DFT results

We ran GGA-PBEsol on Ni2Ti [No. 227] (uniaxial strain ε = +1.6% along [001]) and found that its volume per atom is 12.2 A^3/atom. When ScAlO3 (scandium aluminate) [No. 11] is calculated with GGA-PBEsol, the volume per atom is 11.8 A^3/atom. Measurements on ScAlO3 (Pnma) find a volume of 9.30 Å³/atom (293 K, diffraction). We ran rMS-RPBEl on GeSi2 [No. 74] (P = 6 GPa) and found that its volume per atom is 19.9 A^3/atom. When L12 Rh3Ta [No. 221] is calculated with GGA-PBEsol, the volume per atom is 14.2 A^3/atom. Measurements on Rh3Ta (Pm-3m) find a volume of 14.38 Å³/atom (diffraction). We ran MS2 on RhPdYMg [No. 216] and found that its volume per atom is 17.9 A^3/atom. We ran MACE-MPA-0+D3(BJ) (machine-learned potential) on wolframite-type ScNbO4 [P2/c] (-2% uniaxial strain along [001]) and found that its volume per atom is 11.7 A^3/atom. When SnPb3Te4 [No. 12] is calculated with HSE, the volume per atom is 34.0 A^3/atom. When In2PSb [No. 8] is calculated with r2SCAN+SOC, the volume per atom is 30.1 A^3/atom. When Ga3CuSc2 [No. 156] is calculated with r²SCAN, the volume per atom is 17.2 A^3/atom. When PdZr2Si2 [No. 71] is calculated with MACE-MPA-0 (machine-learned potential), the volume per atom is 17.0 A^3/atom. We ran GGA-PBEsol on GaCdSc [No. 187] and found that its volume per atom is 19.0 A^3/atom. When BaSrAl4O8 [P1] is calculated with MS0, the volume per atom is 14.5 A^3/atom. When Hg4Be2TeSe5 [No. 8] is calculated with PET-OMAD-S+D3(BJ) (machine-learned potential), the volume per atom is 24.0 A^3/atom. When half-Heusler PtTiGe [No. 216] (uniaxial strain ε = +1.5% along [110]) is calculated with PET-OMAD-S (machine-learned potential), the volume per atom is 17.4 A^3/atom. We ran HISS on SrHfPt2 [P4/mmm] and found that its volume per atom is 21.5 A^3/atom. When LaTiPt2Al [I-4m2] is calculated with r²SCAN, the volume per atom is 20.1 A^3/atom. We ran r2SCAN+SOC on W6MoRh [Cmmm] and found that its volume per atom is 15.6 A^3/atom. When K2CsTeH [No. 123] is calculated with revTPSS, the volume per atom is 35.3 A^3/atom. When Ni2TaSi2 [No. 139] (P = 10 GPa) is calculated with r²SCAN, the volume per atom is 12.1 A^3/atom. We ran rVV10 on SiSTe [No. 166] (+0.75% isotropic strain within the (0001) plane) and found that its volume per atom is 23.5 A^3/atom. We ran HSE on VHf2C2 [No. 166] and found that its volume per atom is 13.2 A^3/atom. When CaMgTe2 [No. 123] is calculated with PBEsol+D3, the volume per atom is 28.5 A^3/atom. We ran HISS on Ca2SnSiAs4 [I-4] and found that its volume per atom is 26.8 A^3/atom. When CrSe (chromium(II) selenide) [No. 194] is calculated with MACE-MPA-0 (machine-learned potential) (remark: not the ground state), the volume per atom is 19.1 A^3/atom. In the lab, CrSe (P63/mmc) shows a volume of 17.97 Å³/atom (diffraction).